| Compound | Symmetry | Case | experiment | Theory | Remark | Result |
|---|---|---|---|---|---|---|
| WMoO6 | - | sheet, +2% biaxial strain in its plane | - | r2SCAN | doubtful | ionization potential 9.27 eV |
| SnO2 | P3121 | - | SnO2 (P42/mnm): volume = 11.91 Å³/atom (diffraction) | SevenNet-0 (machine-learned potential) | - | volume per atom 17.7 A^3/atom |
| YVO3 | Imma | +1% uniaxial strain along [010] | - | PBE | - | total magnetic moment per atom 0.40 μB/atom |
| NiCu3 | Cmmm | - | - | AM05 | - | volume per atom 11.0 A^3/atom |
| Ca2SiN2Cl2 | C2/m | at p = 2 GPa | - | optB88-vdW | - | computed E_gap 2.84 eV |
| Ce4AuPdCu2 | Pmmm | - | - | PET-OMat-S (machine-learned potential) | - | bulk modulus B 64 GPa |
| zinc blende GaP | - | - | volume = 20.24 Å³/atom (diffraction) | PBE | - | volume per atom 21.3 A^3/atom |
| SrNb2C2 | P2/m | under biaxial strain of -1% in the (010) plane | - | BLYP | - | computed E_gap 0.00 eV |
| Ta3Zr2C3Si2 | R3m | - | - | PBE | - | DOS within ~0.2 eV of EF 0.508 states/eV per atom |
| NiIn3 | P63/mmc | - | - | LDA | - | computed E_gap 0.00 eV |
| HfPtSe2Te2 | - | two-dimensional crystal | - | MACE-MPA-0 (machine-learned potential) | - | ΔHf -0.67 eV per atom |
| SnC | Fm-3m | - | - | LDA | - | DOS within ~0.2 eV of EF 0.433 states/eV per atom; avg. Fermi velocity vF 6.695 10⁵ m/s |
| YScV2O6 | P-3m1 | spins antiparallel between neighbouring (0001) planes | - | r2SCAN | doubtful: it includes the strain energy of another functional's geometry | energy difference E − EFM (reference initialized as FM) 1.49 meV per V atom |
| RbAuSe | Cmcm | +2.4% biaxial strain in the (100) plane | - | r2SCAN | - | electron band mass 0.42 m₀ |
| Cs3CoGe4 | Pmmn | - | - | PBE | - | largest single-site spin moment (m_max) 0.880 Bohr magnetons |
| ordered SnS0.5Se0.5 | Pmn21 | under biaxial strain of -3% in the (010) plane | - | rev-vdW-DF2 | - | E_strain 13.89 meV per atom; average in-plane stress (tensile positive) -2.962 GPa |